PET-MAD-S 1.6 (machine-learned potential) predicts that InAl2 (space group Immm, #71) has a min. optical phonon freq. at Γ (imag. as negative) of 93.70 cm-1. PBEsol gives Li4Rh2MgPb (space group R3m) a mass per unit volume of 6.320 g/cc, a mean nearest-neighbor separation of 2.677 angstrom, a unit-cell parameter a of 4.429 angstrom, a length of lattice vector c of 21.58 angstrom and an average nearest-neighbor distance at the 8-coordinate Mg site of 2.695 angstrom. LDA gives L12 Ni3Pt (space group Pm-3m, #221) a magnetic moment of 0.55 Bohr magnetons per atom. In experiments on Ni3Pt (Pm-3m), the saturation moment per atom is 0.38 μB (Cu3Au type (L1_2), ordered, annealed, ordered; extrapolated to 0 K). revPBE+D3(BJ) gives Ca4NSbBr2 (space group I-4m2, #119) (under 3 GPa) (remark: doubtful) a directional harmonic mean hole mass ⟨1/mh*⟩⁻¹ of 0.846 m₀. PET-MAD-S 1.6 (machine-learned potential) predicts that VTaSi2 (space group Pmmm) has an atomic volume of 14.2 Å³/atom. PBE predicts that MgMnSn2H6 (space group Amm2) has an atomic volume of 12.1 Å³/atom. PBEsol predicts that Bi (bismuth) (space group P4/nmm, #129) (under 2 GPa) (remark: doubtful: the cell may not be fully relaxed) has an atomic volume of 32.1 Å³/atom. In the lab, Bi (R-3m) at ambient pressure shows a volume of 35.38 Å³/atom (diffraction). SCC-DFTB (tight binding) gives Si (silicon) a total energy per atom referenced to the hexagonal diamond (lonsdaleite) phase of -9.98 meV per atom. GW (G0W0 from PBE) predicts that ordered Mg0.5Cd0.25Zn0.25O (space group P3m1, #156) has a computed lowest direct band-gap energy E_dir of 2.092 eV. MACE-MPA-0 (machine-learned potential) predicts that K2TaVO6 (space group Fm-3m, #225) has an atomic volume of 12.3 Å³/atom. GW (G0W0 from PBE) predicts that PbBrI (space group P3m1, #156) ((0001) in-plane biaxial strain of -0.8%) has a computed lowest direct band-gap energy E_dir of 3.387 eV. PBEsol predicts that EuLuCl6 (space group P-6) has an average DOS within approximately ±0.2 eV of the Fermi level of 0.953 states/eV per atom, an electron spin polarization in an energy window around EF of 98.76 % and a largest local magnetic moment (spin contribution) of 6.159 μB. PBEsol gives HfSn2SiO8 (space group Pmmm, #47) a ΔHf of -2.35 eV/atom. WC predicts that hexagonal zinc sulfide ((0001) in-plane biaxial strain of -1%) has a computed lowest direct band-gap energy E_dir of 1.925 eV. In the lab, unstrained ZnS (2H, P63mc) shows a band gap of 3.91 eV (2 K, gap at Gamma). LDA gives hexagonal tungsten mononitride (space group P-6m2, #187) an average DOS within approximately ±0.2 eV of the Fermi level of 0.515 states/eV per atom and a Fermi-surface average of vF of 7.020 10⁵ m/s. optB86b-vdW gives ordered HgTe0.5S0.5 (space group Fmmm, #69) (under 4 GPa) an average DOS within approximately ±0.2 eV of the Fermi level of 0.463 states/eV per atom. MACE-MPA-0 (machine-learned potential) gives Hf2Zr2C3N (space group R3m, #160) (under uniaxial strain of +2% in the [0001] direction) an atomic volume of 12.8 Å³/atom. HSE06@PBE gives NaLiTaNbO6 (space group C2) (-1.5% uniaxial strain along [001]) a computed lowest direct band-gap energy E_dir of 5.925 eV. MACE-MPA-0 (machine-learned potential) predicts that ordered In0.5Al0.5Sb (space group R-3m, #166) has an atomic volume of 26.3 Å³/atom. r2SCAN predicts that CuPbF6 (space group P-1, #2) (shear strain of +1.5% between the [001] and [100] directions) has a largest local magnetic moment (spin contribution) of 0.847 μB. MACE-MPA-0+D3(BJ) (machine-learned potential) gives Ti2N2ClBr (space group Pmm2) (+0.75% biaxial strain in the (001) plane) (remark: without LO-TO splitting) a highest phonon wavenumber at q = 0 (without LO–TO splitting) of 569 cm-1. PBEsol predicts that MgCeRu2O6 (space group R32, #155) (under 2 GPa) has an average DOS within approximately ±0.2 eV of the Fermi level of 0.587 states/eV per atom, an electron spin polarization in an energy window around EF of -39.83 % and a largest local magnetic moment (spin contribution) of 0.699 μB. r2SCAN predicts that AlGaCO (space group R3m, #160) has an atomic volume of 12.0 Å³/atom. MACE-MPA-0 (machine-learned potential) predicts that rock-salt sodium fluoride (space group Fm-3m, #225) (under uniaxial strain of +2% in the [110] direction) (remark: without LO-TO splitting) has a highest phonon wavenumber at q = 0 (without LO–TO splitting) of 213 cm-1. When unstrained NaF (Fm-3m) is measured, the highest zone-centre phonon is 250.5 cm⁻¹.